DFT results

According to r²SCAN+rVV10, RuSF₂ [P2₁/c] has a mean atomic volume of 14 Å³/atom.
At the DFT-r2SCAN level, Ba₄CoS₅ [Pnma] shows a mean atomic volume of 29 Å³/atom.
At the DFT-r2SCAN level, Ca₃SnO₅ [Cmc2₁] (treated as non-magnetic) shows a mean atomic volume of 13 Å³/atom.
According to r²SCAN+rVV10, BeSnN₂ [P2₁] has a mean atomic volume of 11 Å³/atom.
According to DFT-r2SCAN, HfTi7 [P63/mmc] has a mean atomic volume of 18 Å³/atom.
At the r²SCAN+rVV10 level, CuGaSiP₃ [Pnnm] (treated as non-magnetic) shows a mean atomic volume of 18 Å³/atom.
According to DFT-r2SCAN, lanthanum gallate [R3̄] (treated as non-magnetic) has a mean atomic volume of 13 Å³/atom. In the lab, LaGaO3 (Pnma) shows a volume of 11.74 Å³/atom (diffraction).
At the DFT-r2SCAN level, U₂TiC₂ [C2/m] shows a mean atomic volume of 14 Å³/atom.
According to r²SCAN+rVV10, CoNi₂Zn₂P₂S₂ [R3̄m] has a mean atomic volume of 15 Å³/atom.
According to DFT-r2SCAN, Y₂PtAs₂ [R3̄m] has a mean atomic volume of 22 Å³/atom.
At the DFT-r2SCAN level, Nb2FeCo [Cm] shows a mean atomic volume of 14 Å³/atom.
According to DFT-r2SCAN, Ba₃Ge₄O₆ [P1̄] has a mean atomic volume of 19 Å³/atom.
At the DFT-r2SCAN level, FeAl2 [Fd-3m] shows a mean atomic volume of 14 Å³/atom.
According to PBE0, Si₁₃CO₂₈ [I4̄] has a mean atomic volume of 14 Å³/atom.
According to r²SCAN+rVV10, Cu2HfRuS5 [P63/mmc] has a mean atomic volume of 20 Å³/atom.
At the r²SCAN+U level, Ni₂SiO₃(O₂) [P6̄m2] shows a mean atomic volume of 9 Å³/atom.